## Ba1 Fe1 O4 Si1 (#62)
r2SCAN results
largest on-site spin moment: 3.640 Bohr magnetons

## Cr1 F1 O4 Te1 (#15)
r2SCAN results
largest on-site spin moment: 2.840 Bohr magnetons

## Eu1 Pb1 Se1 Te1 (#160), biaxially strained by +1.5% in the (0001) plane
PBEsol results
largest on-site spin moment: 6.614 Bohr magnetons
E_strain: 2.221 meV atom⁻¹
average in-plane stress (tensile positive): 0.831 GPa

## thortveitite-type manganous pyrophosphate (#12)
r2SCAN results
largest on-site spin moment: 4.569 Bohr magnetons

## Sr4Co2O7 (Cmce)
r2SCAN results
largest on-site spin moment: 1.840 Bohr magnetons

## Gd1 Re6 Sn6 (#191)
PBE+U results
largest on-site spin moment: 6.920 Bohr magnetons

## Ba3Fe2TeO9 (P63mc)
r2SCAN results
largest on-site spin moment: 3.970 Bohr magnetons

## cadmium thiochromite thiospinel, ferromagnetically ordered
LAK results
largest on-site spin moment: 3.036 Bohr magnetons
experimental value: CdCr2S4 (normal cubic spinel, Fd-3m): ordered moment = 3 μB (single crystal, for Cr, 2 K, SQUID magnetometry)

## Fe1 Mn1 Ni5 Pd1 (#123)
WC results
largest on-site spin moment: 3.345 Bohr magnetons

## Cd1 Mn2 Te3 (#156), uniaxial [0001] strain of -1%
HSE06 results
largest on-site spin moment: 4.427 Bohr magnetons

## Ca2FeSnO6 (P4/mmm)
LDA results
largest on-site spin moment: 2.762 Bohr magnetons

## LuNiFeO4 (R3m), +3.6% biaxial strain in the (0001) plane
PBE results
largest on-site spin moment: 3.048 Bohr magnetons
average in-plane stress (tensile positive): 5.758 GPa

## Hf1 O8 Ti2 V1 (#65), biaxially strained by +1.6% in the (010) plane
PBEsol results
largest on-site spin moment: 0.705 Bohr magnetons

## LiCrS2 (P-3m1)
HSEsol results
remark: not the ground state
largest on-site spin moment: 3.063 Bohr magnetons
experimental value: ordered moment = 2.26 μB (powder, for Cr, neutron diffraction)

## corundum-type chromic oxide, biaxially strained by -3% in the (0001) plane
PBE results
largest on-site spin moment: 2.469 Bohr magnetons
experimental value: unstrained Cr2O3 (R-3c): ordered moment = 2.8 μB (for Cr, 4.2 K)

## Ag1 Ce1 Cu1 Ge2 (#119)
PBEsol results
largest on-site spin moment: 0.718 Bohr magnetons

## Cd8 Co4 Hf1 (#139)
PBE results
largest on-site spin moment: 1.430 Bohr magnetons

## Br4 Co1 Ni1, free-standing 2D crystal, +0.75% equibiaxial in-plane strain
LDA+U results
largest on-site spin moment: 2.632 Bohr magnetons

## Sc5Ni4Si6 (Immm)
PBE results
largest on-site spin moment: 0.000 Bohr magnetons

## Mn3 O8 Se1 Sn1 (#43)
PBE+U results
largest on-site spin moment: 3.850 Bohr magnetons

## Cr3 Li1 O8 (#58), uniaxial [001] strain of +2%
r2SCAN0 results
remark: not the ground state
largest on-site spin moment: 2.432 Bohr magnetons

## Al8 Co3 Cu3 Ni2 (#25)
LDA results
remark: doubtful: the smearing may have much effect on the result
largest on-site spin moment: 0.000 Bohr magnetons

## Bi1 F6 Li1 Mn1 (#150)
PBE+U results
largest on-site spin moment: 4.680 Bohr magnetons

## Ca1 Fe1 O8 V3 (#36)
r2SCAN results
largest on-site spin moment: 4.100 Bohr magnetons

## nickel hexathiohypodiphosphate (NiPS₃) (#12), biaxially strained by +1% in the (001) plane
LDA results
largest on-site spin moment: 0.995 Bohr magnetons
experimental value: unstrained NiPS3 (monoclinic layered honeycomb, C2/m): ordered moment = 1.05 μB (for Ni, quoted from earlier experiment)

## Br1 Mg1 P1 V1 (#123)
r2SCAN results
largest on-site spin moment: 2.611 Bohr magnetons

## neodymium orthotantalate (NdTaO₄) (#13), biaxially strained by +1% in the (010) plane
PBEsol results
largest on-site spin moment: 2.814 Bohr magnetons
average in-plane stress (tensile positive): 2.966 GPa

## Li1 Mn1 Sb2 (#129)
PBEsol results
largest on-site spin moment: 3.209 Bohr magnetons

## cobalt indate (CoIn₂O₄) (#227)
PBE+U results
largest on-site spin moment: 2.720 Bohr magnetons

## Rb2V4O7 (P-31m)
PBE+U results
largest on-site spin moment: 1.940 Bohr magnetons

## TiNiGe (F-43m), on the lattice of TiNiSn
TASK results
largest on-site spin moment: 0.000 Bohr magnetons

## Cd1 Mn1 S1 Se1 (#156), ferromagnetic (0001) sheets with alternating magnetization
vdW-DF-C09 results
largest on-site spin moment: 4.505 Bohr magnetons